Simulation summary

[MS2, Reuss's bound, as under hydrostatic pressure] calcite CaCO3 [R-3c]: bulk modulus B0 = 76 GPa; vs experiment: bulk modulus = 71 GPa (calcite)
[PBEsol, Reuss's bound at 300 K, on the crystal relaxed again in that] HfO3Pb [Pbam, No. 55]: bulk modulus B0 = 129 GPa; vs experiment: bulk modulus = 142 GPa (orthorhombic perovskite)
[PBEsol, Reuss's bound, as under hydrostatic pressure] GdFe3(BO3)4 [R32]: bulk modulus B0 = 161 GPa
[r²SCAN+D4] LiYF4 [I41/a]: bulk modulus B0 = 89 GPa; vs experiment: bulk modulus = 81 GPa (Voigt average of ultrasonic elastic constants)
[PBE+D3] YNi2B2C [I4/mmm]: bulk modulus B0 = 195 GPa; vs experiment: bulk modulus = 180 GPa (body-centred tetragonal borocarbide, single crystal, resonant ultrasound spectroscopy)
[AM05] galena (PbS) [Fm-3m]: bulk modulus B0 = 58 GPa; vs experiment: bulk modulus = 62 GPa (cubic, 293 K, polycrystal average from single-crystal data)
[LDA] CdSb-type SbZn: bulk modulus B0 = 62 GPa; vs experiment: bulk modulus = 54.8 GPa (roughly, at 300 K, from ultrasonic elastic constants)
[r²SCAN] cubic AgBiBr6Cs2: bulk modulus B0 = 25 GPa; vs experiment: bulk modulus = 27.3 GPa
[HSE06+D3] cubic BaO3Sn: bulk modulus B0 = 170 GPa; vs experiment: bulk modulus = 145.87 GPa (ceramic, 298 K, 95% dense, derived from measured E and G)
[PET-MAD, Reuss's bound at 300 K, on a structure that the potential relaxed and DFT didn't] defect stannite HgIn2Te4: bulk modulus B0 = 25 GPa; vs experiment: bulk modulus = 29.9 GPa (defect stannite, single crystal, 77 K or room temperature, ultrasonic pulse superposition)
[PET-OMat, Reuss's bound at 300 K, on a structure that the potential relaxed and DFT didn't] Lu [P63/mmc]: bulk modulus B0 = 39 GPa; vs experiment: bulk modulus = 47.6 GPa (CRC handbook value)
[PBE0] NaCl-type IK: bulk modulus B0 = 11 GPa; vs experiment: bulk modulus = 12.7 GPa (4.2 K)
[vdW-DF2] rock-salt EuS [Fm-3m, No. 225]: bulk modulus B0 = 48 GPa; vs experiment: bulk modulus = 61 GPa (298 K)
[PBEsol] Lu2O3 [Ia-3, No. 206]: bulk modulus B0 = 161 GPa; vs experiment: bulk modulus = 144 GPa (powder, equation of state)
[r²SCAN+D3] SrIn2As2 [P63/mmc]: bulk modulus B0 = 53 GPa
[BLYP] alpha-AlLiO6Si2: bulk modulus B0 = 119 GPa; vs experiment: bulk modulus = 145 GPa (resonant ultrasound spectroscopy)